First-principles data

Formula & Space group & System & Method & Remark & Result & experimental value \\
\hline
Ga$_{2}$Ru$_{2}$Ca & I4/mmm, no. 139 & - & r2SCAN & - & E$_{f}$ -0.3 eV atom⁻¹ & - \\
BiTeI & P3m1 & - & HSE06 & - & computed smallest direct gap 1.60 eV & BiTeI (P-3m1): band gap 0.38 eV \\
PbClF & P42/mmc & - & HSE06 & - & average volume per atom 24 Å^3/atom & PbClF (P4/nmm): volume 20.40 Å³/atom (diffraction) \\
LiH$_{2}$PO$_{4}$·H$_{2}$O & P1, no. 1 & gap: HSE06, wavelength: 589, thickness: 500 & an independent-particle absorption spectrum (r²SCAN+D4, shifted to HSE06's gap) & - & Abbe number V$_{d}$ 88.9 & - \\
Mn$_{2}$K$_{3}$O$_{8}$ & R-3m, no. 166 & - & r2SCAN & the magnetic order is undecided & largest atom-resolved magnetic moment 0.42 μB; μ_0M_s 0.06 T; abs(P(E$_{F}$)) 100 %; energy of the lowest non-ferromagnetic order relative to the ferromagnetic state 4 meV per magnetic atom & - \\
La2MnPdO6 & P21/c & - & r²SCAN+U & - & crystallographic density D$_{x}$ 7.03 g/cc & - \\
Y2MoO6 & C2/m & - & r2SCAN & - & crystallographic density D$_{x}$ 5.25 g/cc; energy above the lowest-energy combination of other phases 84 meV atom⁻¹; cohesive energy 6.56 eV atom⁻¹ & - \\
Ga$_{2}$NiCoNd$_{2}$ & Pmc2$_{1}$, no. 26 & - & PBE & - & shear elastic modulus 34.9 GPa; modulus of elasticity 92 GPa & - \\
ZrMgLi$_{2}$O$_{4}$ & P2/c, no. 13 & - & r2SCAN & - & crystallographic density D$_{x}$ 4.01 g/cc; energy above the lowest-energy combination of other phases 7 meV atom⁻¹; cohesive energy 5.69 eV atom⁻¹ & - \\
VTi$_{5}$Sb$_{2}$ & P-4m2, no. 115 & - & r2SCAN & - & crystallographic density D$_{x}$ 6.40 g/cc; energy above the lowest-energy combination of other phases 24 meV atom⁻¹; cohesive energy 4.55 eV atom⁻¹; Fermi-level density of states 1.06 per eV per atom & - \\
CrLaBaO$_{4}$ & Cmc2$_{1}$, no. 36 & - & r²SCAN+U & - & net magnetization 0.0 μ_B/atom & - \\
MnSb2O6 & P321 & - & r²SCAN+U & - & crystallographic density D$_{x}$ 6.13 g/cc; energy above the lowest-energy combination of other phases -39 meV atom⁻¹ & - \\
HgCs$_{2}$GeO$_{4}$ & I-4, no. 82 & - & r²SCANh & - & average volume per atom 20 Å^3/atom & - \\
HfUTe$_{3}$ & Cmcm, no. 63 & - & PBE & - & net magnetization 0.6 μ_B/atom & - \\
CoNiO$_{4}$ & P2/m, no. 10 & - & r2SCAN & - & average volume per atom 10 Å^3/atom & - \\
SnLi$_{4}$TeI$_{4}$ & P4/nmm, no. 129 & ISPIN = 1 & r²SCAN+rVV10 & - & computed energy band gap 0.5 eV & - \\
NiBaF$_{6}$ & R-3m, no. 166 & - & r2SCAN & - & ΔE for F$_{2}$ release 2.38 eV per molecule; weight fraction released as F$_{2}$ in the first step 6.1 % & - \\
AuAsTe & Pca2$_{1}$, no. 29 & - & r²SCAN+D4 & - & computed isolated monolayer bandgap 1.38 eV & - \\
CrFe$_{2}$O$_{4}$ & Imma, no. 74 & - & r2SCAN & - & largest atom-resolved magnetic moment 3.59 μB; μ_0M_s 0.46 T; abs(P(E$_{F}$)) 45 %; energy of the lowest non-ferromagnetic order relative to the ferromagnetic state -156 meV per magnetic atom & CrFe2O4 (spinel, Fd-3m): saturation moment per atom 0.29 μB (approximate) \\
zincblende MnO & - & double counting: following, kelvin: 600 & PBEsol+DMFT at 600 K, paramagnetic & - & computed paramagnetic-phase band gap from dynamical mean-field theory 2.2 eV; largest long-time local moment (z component, paramagnetic DMFT) 4.8 μB; largest equal-time local moment along one axis in DMFT 4.82 μB & MnO (Fm-3m): band gap 3.6 eV \\
LiPb2O2Br & Cm & - & r²SCAN+rVV10 & - & net magnetization 0.0 μ_B/atom & - \\
Mn$_{2}$LaRaO$_{5}$ & Pmc2$_{1}$, no. 26 & - & r2SCAN & - & largest atom-resolved magnetic moment 3.62 μB; μ_0M_s 0.00 T; energy of the lowest non-ferromagnetic order relative to the ferromagnetic state -87 meV per magnetic atom & - \\
NpOsPd & P3m1 & - & PBE & - & average volume per atom 18 Å^3/atom & - \\
BePd$_{2}$Si & P2$_{1}$, no. 4 & - & r2SCAN & - & bulk modulus B$_{0}$ 179 GPa & - \\
VLi$_{4}$O$_{2}$F$_{3}$ & P6$_{3}$/mmc, no. 194 & - & r²SCAN+rVV10 & - & net magnetization 0.0 μ_B/atom & - \\
vaterite CaCO$_{3}$ (Ama2 model) & - & - & r2SCAN & - & E$_{f}$ -2.4 eV atom⁻¹ & CaCO3 (phase not stated): formation enthalpy -1207.1 kJ/mol (298 K, polymorph not named, listed separately from calcite) \\
NaSiBO4 & P63 & - & r2SCAN & - & average volume per atom 10 Å^3/atom & NaSiBO4 (P21/c): volume 10.20 Å³/atom (diffraction) \\
Na2SbAsSe4 & Pc & - & r2SCAN & - & average volume per atom 28 Å^3/atom & - \\
Ir$_{7}$V & P4/mmm, no. 123 & - & PBE & - & net magnetization 0.0 μ_B/atom & - \\
PdUAs$_{2}$ & P4/nmm, no. 129 & - & r2SCAN & - & largest atom-resolved magnetic moment 1.92 μB; abs(P(E$_{F}$)) 54 % & ordered moment 1.69 μB (for U, 8.7 K, neutron diffraction) \\
Th$_{5}$Y$_{2}$O$_{13}$ & P1, no. 1 & - & r2SCAN & - & crystallographic density D$_{x}$ 8.56 g/cc & - \\
CuBe2AlSe4 & Pc & - & r2SCAN & - & average volume per atom 19 Å^3/atom & - \\